At the PBE+D3 level, trigonal Na₂H in P3̄m1 shows an atomic volume of 20.3 Å3/atom.

According to PET-OMAD-S (machine-learned potential), rhombohedral ZrGe₄SiN₈ in R3m has an atomic volume of 10.3 Å3/atom.

At the r2SCAN level, InSn in Cmme (at 1 GPa) shows an atomic volume of 26.4 Å3/atom.

At the PBEsol level, monoclinic ordered Hg₀.₂₅Zn₀.₇₅S in Pm (at a pressure of 1.5 GPa) shows an atomic volume of 20.3 Å3/atom.

According to PET-OMat-S (machine-learned potential), In3NAs2 in I-4m2 has an atomic volume of 24.4 Å3/atom.

At the r2SCAN level, W6Mo in Fmmm (-2% biaxial strain in the (010) plane) shows an atomic volume of 15.4 Å3/atom.

At the PBEsol level, RuCo2PdSi8 in Pmmm shows an atomic volume of 13.8 Å3/atom.

In experiments on Zr (P63/mmc), the volume is 23.28 Å³/atom (diffraction). According to PBEsol, α-Zr in P63/mmc has an atomic volume of 22.5 Å3/atom.

According to PET-OMAD-S+D3(BJ) (machine-learned potential), monoclinic ordered Cd₀.₂₅Zn₀.₇₅O in Cm (uniaxially strained by +2% along [100]) has an atomic volume of 12.6 Å3/atom.

According to PBE+D3(BJ), AlB5Sb6 in P-6m2 has an atomic volume of 21.1 Å3/atom.

According to r2SCAN, cubic ordered AlSb₀.₂₅P₀.₇₅ in P4̄3m (uniaxially strained by +2% along [001]) has an atomic volume of 22.7 Å3/atom.

According to PBE, cubic RuNiAl₂ in Fm3̄m has an atomic volume of 12.9 Å3/atom.

According to r2SCAN, cubic MoCo in Pm3̄m (remark: not the ground state; doubtful) has an atomic volume of 13.5 Å3/atom.

According to EAM (force field), trigonal NiCo₅Pd₂ in P3m1 ((0001) plane strained biaxially by +3%) has an atomic volume of 12.6 Å3/atom.

According to SevenNet-l3i5 (machine-learned potential), tetragonal La₆ZnSiC₂ in P4/mmm has an atomic volume of 27.6 Å3/atom.

At the PBEsol level, tetragonal Pb₄SnS₅ in I4/mmm shows an atomic volume of 25.2 Å3/atom.